First-principles data

Calculations on a (10-10) film of FeSe (about 10 Å thick, with Te for the outermost Se) with DFT-PBEsol yield a net spin moment of 0.93 μ_B/atom.
Calculations on a PdPtCo2(110) slab [Pmmm] (8.7 Å film) with DFT-PBE yield a work function of 5.05 eV.
Calculations on a (001) slab of W (about 8 Å thick, with In for the outermost W) with DFT-PBEsol yield a nearest-neighbor distance averaged over all atoms of 2.592 Å, a vertical distance between the top and bottom atoms of 7.953 Å and a first-neighbor distance from a substitutional site to the film's host atoms of 2.743 Å.
Calculations on a NbZr2HfN4(11-20) slab [P-6m2] (4.6 Å film) with DFT-PBEsol yield an E_surf of 2.70 J/m^2.
With DFT (LDA), we obtain for SiSn [Imm2] a mean atomic volume of 26.1 Å3/atom.
Calculations on a Nb2O5(100) slab [Pmmn] (9.5 Å film) with DFT-PBEsol yield an E_surf of 0.78 J/m^2.
With PBE+D3, we obtain for C incorporated on the N sublattice (C(N)) (site 4 of 4) in α-Ge3N4 (1 in 16) a total spin moment ms of the cell of 1 μ_B and a largest atomic spin magnetic moment of 0.394 μ_B.
Calculations on a Ta2O5(010) slab [Cmmm] (12.9 Å film) with DFT-PBEsol yield a conduction band minimum below the vacuum level of 4.66 eV. In the lab, Ta2O5 (phase not stated) shows an electron affinity of 3.2 eV.
With DFT-PBEsol, we obtain for a neutral Ti vacancy (V(Ti)) in Heusler Ru2AlTi [Fm-3m] (32-atom cell) an average outward breathing displacement of the defect's nearest neighbours of -0.064 Å and a largest host-atom relaxation distance of 0.064 Å.
With DFT-PBE, we obtain for a Ti2CN(010) slab [Pmmn] (6.4 Å film) a D(E) averaged from about 0.2 eV below to about 0.2 eV above EF of 0.301 states/eV per atom.
With r2SCAN+rVV10, we obtain for the (010) surface of TaVH [Fdd2] (9.1 Å film) (remark: doubtful: it includes the strain energy of another functional's geometry) an E_surf of 2.30 J/m^2.
With MACE-MPA-0 (machine-learned potential), we obtain for a TaScO4(110) slab [I41md] (9.5 Å film) an E_surf of 0.96 J/m^2.
Calculations on Al3IrCo2 [P-3m1] with DFT-PBEsol yield a ρ0λ averaged over transport directions of 15.95 10⁻¹⁶ Ω m², a ρ0λ within the basal plane of 15.82 10⁻¹⁶ Ω m², a (ρλ)_c of 16.22 10⁻¹⁶ Ω m², a mixing enthalpy with respect to Pm-3m CoAl and Pm-3m IrAl of 6.382 meV per atom, a Poisson's ratio (Hill) of 0.274 and a speed of sound (longitudinal, polycrystalline) of 6.325 km s⁻¹.
With MACE-MPA-0 (machine-learned potential), we obtain for In2AlB3N6 [Cm] an E_form of -0.48 eV/atom.
With SevenNet-0 (machine-learned potential), we obtain for a VTiGe2Si2(100) slab [C2] (8.3 Å film) an E_surf of 1.07 J/m^2.
With DFT-PBE, we obtain for CdPt5As [P4/mmm] (remark: doubtful) a D(E) averaged from about 0.4 eV below to about 0.4 eV above EF of 0.426 states/eV per atom.
Calculations on GaInSc2N4 [Pmm2] with PW91 (remark: doubtful: it includes the strain energy of another functional's geometry) yield an E_form of -0.86 eV/atom.
Calculations on an ultrathin sheet of Mg2CaI6 [C2/m] (2 layers) with PBE+D3 yield a conduction band minimum below the vacuum level of 2.80 eV.
With vdW-DF-cx, we obtain for an ultrathin sheet of Mo2SSe3 [P2/m] (1 layer) (remark: doubtful: it includes the strain energy of another functional's geometry) an E_form of -0.71 eV/atom.
With DFT-PBE, we obtain for MgCaGe2Si2 [R3m] a D(E) averaged from about 0.2 eV below to about 0.2 eV above EF of 0.207 states/eV per atom.
Calculations on the (11-20) surface of In2Al3P2As3 [R3m] (8.1 Å film) with PBE+D3(BJ) yield a calculated lowest direct bandgap of 1.538 eV.
With DFT-r2SCAN, we obtain for a PtZrSi2(010) slab [Pmc21] (20.8 Å film) a work function of 3.02 eV.
With DFT-r2SCAN, we obtain for a NiCoFe(100) slab [C2/m] (11.9 Å film) a D(E) averaged from about 0.2 eV below to about 0.2 eV above EF of 0.843 states/eV per atom, a near-EF spin polarization of -67.85 % and a largest atomic spin magnetic moment of 2.676 μ_B.
With DFT (LDA), we obtain for a Ti(10-10) slab [P6/mmm] (5.1 Å film) a work function of 4.18 eV. In experiments on Ti (P63/mmc), the work function is 4.1 eV (approximate value, photoelectric threshold).
With DFT-PBE, we obtain for a neutral Te vacancy (V(Te)) (site 3 of 4) in MoW3S4Te4 [P3m1] (36-atom cell) a calculated gap between the highest occupied and lowest unoccupied levels of 0.000 eV.
With DFT-PBEsol, we obtain for the (010) surface of CdHg2Te3 [Imm2] (20.7 Å film) a conduction band minimum below the vacuum level of 4.63 eV.
Calculations on MoWS4 [Pmma] with PBE0@PBE yield a calculated lowest direct bandgap of 2.648 eV. In experiments on MoWS4 (alloy, P63/mmc), the smallest direct gap is 1.92 eV (80 K, reflectance).
With PBE+D3(BJ), we obtain for an ultrathin sheet of Al2MgH8 [P-3m1] (3 layers) a cleavage energy of 0.39 J/m^2.
Calculations on a B20 MnSi(001) slab (6.7 Å film) with DFT-PBEsol yield a nearest-neighbor distance averaged over all atoms of 2.324 Å, a film thickness t from the outermost nuclear positions of 5.255 Å and a closest atom–atom distance of 2.305 Å.
With DFT-PBEsol, we obtain for a rutile TiO2(100) slab (6.9 Å film) a calculated lowest direct bandgap of 2.184 eV. In experiments on bulk TiO2 (rutile, P42/mnm), the smallest direct gap is 3.2 eV.
Calculations on a (100) slab of ZrO2 (about 8 Å thick) with DFT-PBEsol yield an ionisation energy of 7.34 eV.
With SCAN, we obtain for BiSbRuFeO6 [R3] a D(E) averaged from about 0.4 eV below to about 0.4 eV above EF of 0.553 states/eV per atom, a near-EF spin polarization of 12.58 % and a largest atomic spin magnetic moment of 3.941 μ_B.